First-principles data

| Formula | Space group | System | Functional | Remark | Result | measured |
|---|---|---|---|---|---|---|
| TiTaO4 | Cmmm | ε_biax = -1.5% in the (100) plane | WC | - | calculated bandgap energy 0.00 eV | - |
| Co4NbTa | R-3m | - | PBEsol | - | formation energy -0.23 eV/atom | - |
| TiZrBa2O6 | Fm-3m | - | HSE03 | - | calculated bandgap energy 3.67 eV | TiZrBa2O6 (alloy, Pm-3m): band gap = 3.3 eV (diffuse reflectance) |
| BiLiTe2 | R-3m | - | PW91 | - | softest optical mode frequency at q = 0 (negative if unstable) 55.01 cm⁻¹ | - |
| Sn2ZnGeO4 | Cm | (100)-plane biaxial strain: +2.4%, cell clamped out of plane | HSE06@PBE | - | calculated bandgap energy 2.07 eV | - |
| TaFeSe4 | Cmmm | - | PBE | not the ground state | formation energy -0.36 eV/atom | - |
| GeSiC2 | P6_3mc | - | PBEsol0 | - | calculated smallest direct gap 5.382 eV | - |
| ScB12 | Fm-3m | -0.75% biaxial strain in the (110) plane | LAK | - | atomic volume 7.7 Å3/atom | unstrained ScB12 (Fm-3m): volume = 7.80 Å³/atom (diffraction) |
| AlInO3 | P6_3/mmc | - | LDA | - | electron band mass 0.28 m_e | - |
| ThRu2Sn2 | I4/mmm | - | PET-OMat-S (machine-learned potential) | - | atomic volume 21.9 Å3/atom | - |
| Ti2Cr2AgCuS8 | Imm2 | uniaxially strained by +3% along [100], zero transverse strain | r2SCAN | - | maximum site-projected spin moment 3.020 Bohr magnetons; strain energy 6.910 meV atom⁻¹; uniaxial tensile stress (negative in compression) 4.144 GPa | - |
| HgCdSTe | P2 | ε_biax = +3% in the (100) plane | PBE | - | atomic volume 29.3 Å3/atom | - |
| HfZr2TiN2 | Amm2 | - | PBE | doubtful: it includes the strain energy of another functional's geometry | formation energy -1.25 eV/atom | - |
| iron(III) tantalate (FeTaO4) | Cmmm | - | LDA | not the ground state | average DOS within approximately ±0.2 eV of the Fermi level 0.484 states/eV per atom; DOS spin polarization near EF -35.03 %; maximum site-projected spin moment 3.830 Bohr magnetons | FeTaO4 (P42/mnm): ordered moment = 2.96 μB (for Fe, 77 K) |
| LaScN2 | P4/mmm | on the lattice of LaLuN2 | AM05 | doubtful: differences from other cells or methods may come from unequal k-meshes, smearings or other settings | softest optical mode frequency at q = 0 (negative if unstable) -447.7 cm⁻¹ | - |
| MoTaC2 | P4/mmm | in the unit cell of ZrTaC2 | PBEsol | - | Debye temperature derived from elastic moduli 554.6 K | - |